Computed values

monoclinic bismuth titanate, neutral Ti monovacancy (V_Ti), Wyckoff position 2a at (0.83, 0.25, 0.49), Ti-rich limit by r²SCAN -> unrelaxed defect formation energy 16.50 eV
I-42m Zr3GeO8(101) on F-43m ScPdSb(110) by r2SCAN+rVV10 with HSE06 band edges -> Ev(Zr3GeO8) - Ev(ScPdSb) -4.15 eV, Ec(Zr3GeO8) - Ec(ScPdSb) 1.16 eV
LiLaC2N4 [P2_1/m, monoclinic], at 300 kelvin by r²SCAN -> percentage contribution of four-phonon processes to the scattering of heat-carrying phonons 7, tunnelling contribution as a percentage of thermal conductivity 6
iron tantalum telluride (FeTaTe3) [P2_1/m, monoclinic] by r²SCAN -> mean local plus induced spin moment per Fe atom 2.77 μB, mean local plus induced spin moment per Ta atom 0.28 μB
FeCo5 [Cmmm] by r2SCAN+SOC -> mL(Fe) with spins along the a direction 0.051 μB, iron orbital moment m_orb for S ∥ c 0.051 μB
Bi2GeTe4(0001)/PbCl2(001) junction by r2SCAN+rVV10 with HSE06 band edges (remark: this method missed its lab check) -> Ec(Bi2GeTe4) - Ec(PbCl2) -1.98 eV
4M-yttrium fluoroselenide, antisite F on the Se sublattice (F_Se), Wyckoff position 2e (0.16, 0.25, 0.99), at the chemical potential limit most favorable to the defect by r2SCAN with HSE06 band edges (remark: further charges may be stable) -> ΔHf (EF = E_VBM + Eg/2) 0.44 eV
rutile TiO2 [P42/mnm], on the r2SCAN structure by r2SCAN with independent particles and G0W0's gap, at 589 nm -> index of refraction 2.61, double refraction 0.207 [measured: refractive index = 2.903 (rutile, at 589 nm, higher of two principal indices), size of the birefringence = 0.287 (rutile, at 589 nm)]
SnMnCu2Te2Se2 [C2, monoclinic] by r2SCAN+rVV10 -> single-axis rms displacement u_rms (Cu, 0 K) 0.054 Å, single-axis rms displacement u_rms (Mn, 0 K) 0.052 Å, single-axis rms displacement u_rms (Sn, 0 K) 0.040 Å, single-axis rms displacement u_rms (Te, 0 K) 0.041 Å, single-axis rms displacement u_rms (Se, 0 K) 0.045 Å
amorphous Mn35Co31B20P14 by r²SCAN (remark: a learned potential made the glass) -> ⟨CN⟩ 11.365, mean nearest-neighbour bond distance 2.454 Å
WCr3B2 [Fmm2] by r2SCAN+SOC -> magnetic anisotropy constant K 0.49 MJ/m³, magnetic anisotropy energy (MAE) 0.093 meV per magnetic atom
Pd2PtGa intermetallic [P4/mmm, tetragonal] by r²SCAN -> electric field gradient Vzz at Pt -12.7 ×10²¹ V/m², asymmetry parameter η of the Pt EFG tensor 0.00
sodium iridium fluoride (NaIrF6) [C2/m, monoclinic] by r²SCAN -> Ir quadrupolar coupling constant CQ (absolute value) 916 MHz, highest-frequency Ir NQR line 458 MHz
silver sulphide [Cmcm, orthorhombic] by GW (G0W0@r2SCAN) -> calculated minimum direct energy gap 2.35 eV, calculated energy gap including spin-orbit interaction 2.21 eV, calculated lowest direct energy gap with spin–orbit effects 2.35 eV [measured: Ag2S (monoclinic phase I (distorted anti-PbCl2 type), P21/c): band gap = 0.9 eV (synchrotron IR transmission); Ag2S (α, acanthite, P21/c): band gap = 0.9 eV (300 K, direct)]
cotunnite HfO2 [Pnma], Sc on Hf's site, in the growth that favours it most by r2SCAN with HSE06 band edges -> formation energy at the VBM for charge state -1 2.73 eV
MgIrGe [P4/nmm] by r²SCAN -> Ir quadrupolar coupling constant CQ (absolute value) 111 MHz, highest-frequency Ir NQR line 55.7 MHz
FrHCl6 [C2/m, monoclinic] by r2SCAN+rVV10 shifted to the HSE06 gap -> Abbe no. 21
a-ScO1.29N0.14/monolayer MoS2 by r2SCAN with hybrid band edges (remark: a learned potential made the glass; this method failed its lab check) -> VBO (hole barrier) 0.146 eV
magnesium vanadium oxide (Mg3VO4) [P2/c, monoclinic] by r2SCAN+SOC -> V orbital moment for magnetization along [1 0 0.40] -0.021 μB
t-HfO2(100)/FeGa3(101) by r2SCAN+rVV10 -> interfacial work of separation 1.35 J/m^2
francium iridium oxide (Fr5IrO6) [C2/m, monoclinic] by r²SCAN -> electric field gradient Vzz at Ir -9.09 ×10²¹ V/m², asymmetry parameter η of the Ir EFG tensor 0.67, Ir quadrupolar coupling constant CQ (absolute value) 179 MHz, highest-frequency Ir NQR line 96.2 MHz
berlinite-structured AlPO4(10−12) covered by Al(111) by r2SCAN+rVV10 (remark: this method failed its lab check) -> interfacial work of separation 0.63 J/m^2, interfacial work of adhesion (bounded above by 2γ of the metal) 0.63 J/m^2, contact angle θ 113 degrees
hafnium nickel phosphide (HfNi4P2) [P4_2/mnm, tetragonal] by r²SCAN -> hyperbolic window width 0.00 eV
nickel hafnium sulfide (NiHf2S4) [Cm, monoclinic], mobile holes (h⁺) by HSE06+SOC -> absolute Seebeck coefficient S(T = 300 K) at doping level N = 1e+18 cm⁻³ 475 μV K⁻¹, absolute Seebeck coefficient S(T = 300 K) at doping level N = 1e+19 cm⁻³ 283 μV K⁻¹, absolute Seebeck coefficient S(T = 300 K) at doping level N = 1e+20 cm⁻³ 129 μV K⁻¹, absolute Seebeck coefficient S(T = 300 K) at doping level N = 1e+21 cm⁻³ 50 μV K⁻¹